Q: What does r2SCAN+U give for Cu1 O6 Pt2 Sr1 in Cmmm?
A: The mean atomic volume is 12 A^3/atom.

Task: estimate the HSEsol result for cubic BaZrO3.
Answer: calculated minimum direct band gap 4.94 eV, calculated band gap including spin-orbit coupling 4.66 eV, theoretical density 6.37 g/cm3 and energy relative to competing phases -49 meV/atom
Experimentally, it has a smallest direct gap of 4.86 eV (cubic perovskite, UV-visible transmittance), a band gap of 5.3 eV (cubic perovskite) and a density of 6.26 g/cm³ (cubic, theoretical density).

Task: estimate the a fit to the RPA's screening (on r2SCAN's bands) result for wurtzite BeO.
Answer: screening wavenumber 1.54 Å⁻¹

Task: estimate the r2SCAN+rVV10 result for ordered Mg0.5Cd0.5SnP2(114) in I-4.
Answer: γ_surf 1.0 J m⁻²

Task: estimate the r2SCAN+rVV10 result for Li2 Se3 Ti1(111) in C2/m.
Answer: γ_surf 0.5 J m⁻²

Task: estimate the DFT (r2SCAN) result for F6 Nb3 O6 Si1(411) in Im-3m.
Answer: γ_surf 0.6 J m⁻²

Q: What does DFT (r2SCAN) give for Sc9Al3O2 in P-3m1?
A: The formation enthalpy is -1.2 eV atom⁻¹.

Task: estimate the r2SCAN+U result for Mo1 O4 Ta1 in Cmmm.
Answer: mean atomic volume 12 A^3/atom

Task: estimate the DFT (r2SCAN) result for C2 Hf3 N1 in P-3m1.
Answer: theoretical density 12.99 g/cm3, energy relative to competing phases 15 meV/atom, E_coh per atom 7.93 eV atom⁻¹ and density of states at the Fermi energy 0.15 per eV per atom

Q: What does DFT (r2SCAN) give for Be1 Ga2 Ge1 N4 in I-42m (temperature: 300)?
A: The lattice thermal conductivity along the most conductive direction at 300 K (BTE, r2SCAN) is 84.35 W m⁻¹ K⁻¹, the Tr(κL)/3 of the isotopically pure material at 300 K (BTE, r2SCAN functional) is 89.50 W m⁻¹ K⁻¹, the proportion of heat-carrying phonon scattering due to four-phonon interactions in an r2SCAN BTE calculation at 300 K is 2.2 %, the r2SCAN BTE mean free path Λ50 at 50% thermal conductivity accumulation at 300 K is 206.7 nm, the BTE-calculated LTC along the a axis at 300 K using r2SCAN is 74.12 W m⁻¹ K⁻¹ and the r2SCAN lattice thermal conductivity κL in the b direction at 300 K from the phonon Boltzmann equation is 74.12 W m⁻¹ K⁻¹.

Task: estimate the DFT (r2SCAN) result for P1 S1 Sc2 in R-3m.
Answer: formation enthalpy -2.0 eV atom⁻¹

Task: estimate the hybrid DFT (HSE06) result for kesterite Cu2ZnGeS4 in I-4.
Answer: net spin moment 0.0 μB per atom